{"formula": "tetragonal HfISe", "sg": "P4_2/mmc", "xc": "r2SCAN meta-GGA", "volume [Å³ per atom]": 27.9}
{"formula": "cubic BIn26N27", "sg": "F-43m", "xc": "r2SCANh", "volume [Å³ per atom]": 15.0}
{"formula": "orthorhombic CuGa2Pt2Tb", "sg": "Cmmm", "xc": "r2SCAN meta-GGA", "volume [Å³ per atom]": 16.9}
{"formula": "LaBr2F", "sg": "Pnma", "xc": "r2SCAN meta-GGA", "volume [Å³ per atom]": 29.2}
{"formula": "tetragonal HfNNb", "sg": "P4/nmm", "xc": "r2SCAN meta-GGA", "volume [Å³ per atom]": 14.1}
{"formula": "Zr2Fe3Ge", "sg": "P63/mmc", "xc": "r2SCAN meta-GGA", "volume [Å³ per atom]": 15.1}
{"formula": "orthorhombic Si3Ti2", "sg": "Pmmn", "xc": "r2SCAN meta-GGA", "volume [Å³ per atom]": 14.4}
{"formula": "orthorhombic AlO5SiY", "sg": "Pbam", "xc": "r2SCAN meta-GGA", "volume [Å³ per atom]": 10.0}
{"formula": "tetragonal AsCuIn2Te2", "sg": "I-4m2", "xc": "r2SCAN+rVV10", "volume [Å³ per atom]": 29.3}
{"formula": "rhombohedral Ir3RhS6Sn6", "sg": "R-3", "xc": "r2SCAN meta-GGA", "volume [Å³ per atom]": 20.9}
{"formula": "monoclinic Si4V3Zr2", "sg": "P2_1/c", "xc": "r2SCAN meta-GGA", "volume [Å³ per atom]": 14.9}
{"formula": "orthorhombic CuYb", "sg": "Pnma", "xc": "r2SCAN+rVV10", "volume [Å³ per atom]": 21.1, "experiment": "volume 23.21 Å³/atom (diffraction)"}
{"formula": "orthorhombic sodium germanate", "sg": "Cmc2_1", "xc": "r2SCAN meta-GGA", "volume [Å³ per atom]": 13.7, "experiment": "volume 13.83 Å³/atom (diffraction)"}
{"formula": "tetragonal AgCdCuGeSe4", "sg": "I-4", "xc": "HSE06+D3", "volume [Å³ per atom]": 23.8}
{"formula": "triclinic CaO8Si3Zn", "sg": "P-1", "xc": "HSE06 hybrid DFT", "volume [Å³ per atom]": 13.2, "experiment": "volume 12.99 Å³/atom (293 K, diffraction)"}
{"formula": "Ag2O3", "sg": "Fdd2", "xc": "r2SCAN meta-GGA", "volume [Å³ per atom]": 12.5, "experiment": "volume 12.36 Å³/atom (diffraction)"}